Calculated properties

crystal  symmetry  system  method  remark  result  experiment
tetragonal Ga4NP2As  #115  -  DD-r²SCANH  -  calculated widest gap near the Fermi level 1.142 eV; calculated gap between filled and empty levels 1.142 eV  -
tetragonal copper indium telluride (CuInTe2)  #122  -  evGW@r²SCAN  -  calculated widest gap near the Fermi level 0.528 eV; calculated gap between filled and empty levels 0.528 eV  band gap = 1.0 eV
rhombohedral GeAs2Te4  #166  bromine replacing tellurium (Br_Te) (6-fold site), 1/16 substitution  HSE06  -  calculated widest gap near the Fermi level 0.558 eV; calculated gap between filled and empty levels 0.000 eV  -
monoclinic strontium gallium arsenide (Sr3Ga2As4)  #15  lanthanum replacing strontium (La_Sr) (6-fold site), 1/12 substitution  HSE06  -  calculated widest gap near the Fermi level 1.208 eV; calculated gap between filled and empty levels 0.000 eV  -
Pb7S3Se4  Cm  As substituting for S (site 2 of 3), 1 in 9  HSE06  -  calculated widest gap near the Fermi level 0.610 eV; calculated gap between filled and empty levels 0.000 eV  -
orthorhombic magnesium molybdenum nitride (Mg3MoN4)  #31  silver replacing magnesium (Ag_Mg) (site 1 of 2), 1/12 substitution  RS-DDH  -  calculated widest gap near the Fermi level 2.654 eV; calculated gap between filled and empty levels 1.316 eV; net spin moment of the cell 1 μB; largest spin moment on one atom 0.251 μB  -
GaAl2P3  P63mc  As substituting for P (next to 4 Al), 1 in 18  MN12-SX  -  calculated widest gap near the Fermi level 2.180 eV; calculated gap between filled and empty levels 2.180 eV  -
GaAl6P7  R3  neutral Cu interstitial, 28-atom cell  HSE06  -  calculated widest gap near the Fermi level 2.109 eV; calculated gap between filled and empty levels 0.000 eV  -
chalcopyrite AgGaS2  I-42d  -  HSE06  -  calculated widest gap near the Fermi level 2.253 eV; calculated gap between filled and empty levels 2.253 eV  band gap = 2.64 eV (300 K, direct, absorption)
monoclinic ordered Sc0.625Ga0.375N  #10  -  GW (G0W0@r²SCAN)  -  calculated widest gap near the Fermi level 2.167 eV; calculated gap between filled and empty levels 2.167 eV  -
orthorhombic zinc tungsten nitride (Zn3WN4)  #31  tantalum replacing tungsten (Ta_W), 1/4 substitution  HSE06  -  calculated widest gap near the Fermi level 3.663 eV; calculated gap between filled and empty levels 0.000 eV  undoped Zn3WN4 (Pmn21): band gap = 4.0 eV (powder, diffuse reflectance)
Mg3ZnO4  Cm  Na substituting for Mg (site 1 of 3), 1 in 12  DD-PBE0  -  calculated widest gap near the Fermi level 3.412 eV; calculated gap between filled and empty levels 1.474 eV; net spin moment of the cell 1 μB; largest spin moment on one atom 0.433 μB  -
orthorhombic Ga3NP2  #44  -  HSE06  -  calculated widest gap near the Fermi level 1.163 eV; calculated gap between filled and empty levels 1.163 eV  -
monoclinic ordered MgSn0.5Si0.5N2  #4  arsenic replacing nitrogen (As_N) (site 4 of 4), 1/16 substitution  PBEsol  -  calculated widest gap near the Fermi level 1.453 eV; calculated gap between filled and empty levels 1.453 eV  -
Sr2CdO3  Immm  neutral Sr vacancy, 30-atom cell  DD-RSH-CAM  -  calculated widest gap near the Fermi level 1.889 eV; calculated gap between filled and empty levels 1.713 eV; net spin moment of the cell 2 μB; largest spin moment on one atom 0.712 μB  -
monoclinic zinc aluminum tin nitride (ZnAl2SnN4)  #6  -  HSE06  -  calculated widest gap near the Fermi level 2.109 eV; calculated gap between filled and empty levels 2.109 eV  -
tetragonal ordered Hg0.5Zn0.5S  #115  indium replacing mercury (In_Hg), 1/8 substitution  HSE06  -  calculated widest gap near the Fermi level 1.456 eV; calculated gap between filled and empty levels 0.000 eV  -
chalcopyrite MgSiAs2  #122  molybdenum replacing magnesium (Mo_Mg), 1/10 substitution  PBEsol  doubtful  calculated widest gap near the Fermi level 0.500 eV  undoped MgSiAs2 (I-42d): optical gap = 1.83 eV (at an unstated temperature)
tetragonal Hg2GeSe4  #82  neutral missing germanium atom (V_Ge), supercell of 35 atoms  HSE06  -  calculated widest gap near the Fermi level 1.259 eV; calculated gap between filled and empty levels 1.259 eV  undoped Hg2GeSe4 (low-temperature tetragonal, I-4): band gap = 1.17 eV
orthorhombic CaH2F4  #70  neutral missing fluorine atom (V_F), supercell of 28 atoms  HSE06  -  calculated widest gap near the Fermi level 4.618 eV; calculated gap between filled and empty levels 4.618 eV; net spin moment of the cell 1 μB  -
In2Ga3P5  C2  -  HSE06  -  calculated widest gap near the Fermi level 2.120 eV; calculated gap between filled and empty levels 2.120 eV  Ga0.6In0.4P (alloy, F-43m): optical gap = 1.85 eV (continuous film 3-3.5 nm thick on GaP(111), ion-implanted and annealed, light absorption edge extrapolation)
chalcopyrite AgAlS2  -  -  BEEF-vdW  -  calculated widest gap near the Fermi level 2.049 eV; calculated gap between filled and empty levels 2.049 eV  band gap = 3.13 eV (single crystal, room-temperature gap)
tetragonal Al2GeSe  #122  sulfur replacing selenium (S_Se), 1/10 substitution  PBE0  -  calculated widest gap near the Fermi level 2.458 eV; calculated gap between filled and empty levels 2.458 eV  -
monoclinic cadmium zinc oxide (CdZn2O3)  #9  -  HSE06  -  calculated widest gap near the Fermi level 1.725 eV; calculated gap between filled and empty levels 1.725 eV  -